{"formula": "MgBeHg2Te4", "sg": "P3m1", "xc": "HSE06", "volume [Å³/atom]": 31.7}
{"formula": "RbCuC2", "sg": "P42/mmc", "xc": "MACE-MPA-0 (machine-learned potential)", "volume [Å³/atom]": 23.7, "experimental value": "volume 25.13 Å³/atom (diffraction)"}
{"formula": "Ta2NbW5", "sg": "Cmmm", "xc": "r2SCAN", "volume [Å³/atom]": 16.5}
{"formula": "NiSiP2", "sg": "P-4m2", "case": "+1% biaxial strain in the (001) plane", "xc": "r2SCAN", "volume [Å³/atom]": 16.8}
{"formula": "MnAl12", "sg": "Im-3", "case": "at 20 GPa", "xc": "r2SCAN", "volume [Å³/atom]": 13.5}
{"formula": "Hf2MoSiC4", "sg": "P3m1", "case": "P3m1 order with 10% unlike pairs", "xc": "r2SCAN", "volume [Å³/atom]": 13.7}
{"formula": "C5H13Cl3N2Zn", "sg": "P21", "case": "at 6 GPa", "xc": "HSE06+D3", "volume [Å³/atom]": 8.7, "experimental value": "C5H13Cl3N2Zn (P21) at ambient pressure: volume 11.21 Å³/atom (293 K, diffraction)"}
{"formula": "NaLiZnS2", "sg": "P3m1", "xc": "r2SCAN+rVV10", "volume [Å³/atom]": 17.9}
{"formula": "VIrCoGe", "sg": "P4mm", "xc": "r2SCAN", "volume [Å³/atom]": 13.1}
{"formula": "Mo2Sb3", "sg": "R-3c", "xc": "PBEsol", "volume [Å³/atom]": 22.3}
{"formula": "Mg3Pd4Ga2", "sg": "P-3m1", "xc": "HSE12", "volume [Å³/atom]": 15.5}
{"formula": "ScRhPtSn", "sg": "I-4m2", "case": "+1.5% biaxial strain in the (110) plane", "xc": "PBEsol", "volume [Å³/atom]": 16.9}
{"formula": "CaMnTeSO8", "sg": "P3m1", "xc": "PBEsol", "volume [Å³/atom]": 14.3}
{"formula": "Sr2AgO2I", "sg": "R-3m", "xc": "SevenNet-l3i5 (machine-learned potential)", "volume [Å³/atom]": 25.4}
{"formula": "Au7Ni", "sg": "I4/mmm", "xc": "HISS", "volume [Å³/atom]": 16.6}
{"formula": "GaIn3AlN5", "sg": "R3m", "xc": "HSE06", "volume [Å³/atom]": 13.6}